Computed values

Compound; Space group; Case; measured; Method; Remark; Result
Fe₆GeRh; P4/mmm; -; -; r2SCAN, for the best-conducting or the mean polarisation; -; energy of the lowest plasmon for the best-conducting or the mean polarisation 15.71 eV
Be₂Ni; Fddd; -; -; r2SCAN; -; net magnetic moment 0.00 μB per atom
AlMgSr; Imma; -; -; r2SCAN; -; formation energy -0.17 eV per atom
Ge₄Pd₄Zr₃; Immm; -; -; PBEsol; -; volume 16.7 Å³ per atom
BiOSc₂; P4/nmm; -; -; r2SCAN+rVV10; -; formation energy -2.05 eV per atom
AuCa₃; Pnma; -; -; G0W0 from r2SCAN; -; "lifetime of electrons at 2 eV by G0W0 3.4 fs; inelastic mean free path of electrons at 2 eV by G0W0 0.5 nm; inelastic mean free path of electrons at 5 eV by G0W0 0.13 nm; lifetime of holes at 2 eV by G0W0 1.9 fs; inelastic mean free path of holes at 2 eV by G0W0 0.6 nm"
elpasolite AlF₆K₂Li; -; -; -; the Bethe-Salpeter equation (on r2SCAN's bands, from G0W0's gap); -; calculated photon energy of the first bright exciton (counted from G0W0's gap) 11.83 eV
Pd₂Sn₂Sr(100) slab; P2₁/m; -; -; r2SCAN; -; surface energy 0.85 J/m²
CrO₆Zn₃; P-1; -; -; HSE06; -; calculated least direct gap 2.48 eV
kesterite-type Cu₂GeS₄Zn; -; temperature: 300, bands: hse06, carriers: electrons, doping: 19; -; phonons at Γ and the response to a field (r2SCAN); -; "static permittivity, as AMSET was given it 10.4; polar phonon's effective energy 38 meV"
tetragonal NaO₃Ta; P4/mbm; -; NaO3Ta (Pnma): volume 12.54 Å³/atom (diffraction); HSE06; -; volume 11.9 Å³ per atom
Ru2Si; Pnma; -; -; linear response in r2SCAN; -; electron-phonon coupling λ 0.45
TiW3N4; Pm-3m; (100) surface; -; r2SCAN; perhaps lowered by a distortion; surface energy 0.39 J/m²
LiMnO₄Ti; P4₃22; -; -; r2SCAN; -; lowest optical vibration at Γ 70 cm⁻¹
K2NiF4-type Ca2SiO4; I4/mmm; -; Ca2SiO4 (P21/c): volume 12.37 Å³/atom (diffraction); r2SCAN; -; volume 10.6 Å³ per atom
Ho₄Ir₃; R-3m; -; -; r2SCAN+D4, for the best-conducting or the mean polarisation; above a zero of ε1 at 0.87 eV that is too damped to count; energy of the lowest plasmon for the best-conducting or the mean polarisation 11.92 eV
AlK₃O₃; C2/m; -; -; DD-r2SCANH; -; calculated band gap 6.77 eV
H₆Mg₂Os; Fm-3m; -; -; r2SCAN; -; formation energy -0.40 eV per atom
Ag₂MoO₄; Fd-3m; -; density 6.179 g/cm³ (spinel (H1_1)); r2SCAN+rVV10; -; "density 6.32 g/cm³; energy above competing phases -17 meV/atom; cohesive energy 4.72 eV/atom"
SrTa4O11; P6322; -; -; HSE06; -; formation energy -3.06 eV per atom
La₃S₆Sc; R-3; -; -; DD-RSH-CAM with spin-orbit coupling; -; calculated excess of the least direct gap over the band gap by DD-RSH-CAM 0.09 eV
BPt₈Si₂(010) slab; C2/m; -; -; r2SCAN; -; surface energy 1.76 J/m²
LiO₃V; R-3; -; -; perturbation theory (r2SCAN); -; electronic permittivity, as AMSET was given it 5.0
La₂O₇Sn₂; Fd-3m; temperature: 300; -; HSE06; -; "lattice thermal conductivity in its best direction at 300 K by the Boltzmann equation in HSE06 6.47 W/(m K); mean lattice thermal conductivity with one isotope of each element at 300 K by the Boltzmann equation in HSE06 6.49 W/(m K); share of the heat-carrying phonons' scattering that is by four-phonon collisions at 300 K by the Boltzmann equation in HSE06 7.3 %; free path beyond which half of the heat is carried at 300 K by the Boltzmann equation in HSE06 115.4 nm; lattice thermal conductivity along a at 300 K by the Boltzmann equation in HSE06 6.47 W/(m K); lattice thermal conductivity along b at 300 K by the Boltzmann equation in HSE06 6.47 W/(m K)"
Al₃Ba₂Ge(111) slab; Pmm2; -; -; r2SCAN; -; surface energy 0.70 J/m²
niningerite (MgS); -; -; -; an independent-particle absorption spectrum (r2SCAN+rVV10, shifted to G0W0's gap); by direct transitions alone, 0.96 eV above the indirect gap; photon energy at which absorption reaches 1 per μm 5.74 eV
CaCuN; P4/mmm; -; -; r2SCAN+rVV10; -; "shear modulus 57 GPa; Young's modulus 144 GPa"
chalcopyrite MgP₂Sn; -; -; -; derived from AMSET without the carriers' screening of phonons (r2SCAN's bands fitted to HSE06's, with spin-orbit coupling), and from the phonons' Boltzmann equation (r2SCAN+rVV10); -; peak figure of merit with holes at 300 K for the calculated lattice 0.0214
α-quartz BeF₂(10-11) slab; P3₁21; -; -; r2SCAN+U; -; ionization potential 9.35 eV
Cl₆MoNaRb₂; Fm-3m; -; -; HSE06 with independent particles; -; "Abbe number on HSE06's bands 33.5; electronic permittivity by independent particles on HSE06's bands 2.89; absorption coefficient at 193 nm on HSE06's bands 42.56 per μm"
Cd2SiO4; Imma; -; -; r2SCAN; -; "density 6.24 g/cm³; energy above competing phases 70 meV/atom; cohesive energy 4.60 eV/atom"
MgAl2SiN4; Pmn21; temperature: 300; -; Boltzmann equation in PET-MAD, on a structure that the potential relaxed and DFT didn't; -; "share of the lattice thermal conductivity that is tunnelling between modes at 300 K by the Boltzmann equation in a learned potential 0.29 %; share of the heat-carrying phonons' scattering that is by four-phonon collisions at 300 K by the Boltzmann equation in a learned potential 2.0 %; free path beyond which half of the heat is carried at 300 K by the Boltzmann equation in a learned potential 224.5 nm; lattice thermal conductivity along a at 300 K by the Boltzmann equation in a learned potential 89.40 W/(m K); lattice thermal conductivity along b at 300 K by the Boltzmann equation in a learned potential 91.91 W/(m K); lattice thermal conductivity along c at 300 K by the Boltzmann equation in a learned potential 94.09 W/(m K)"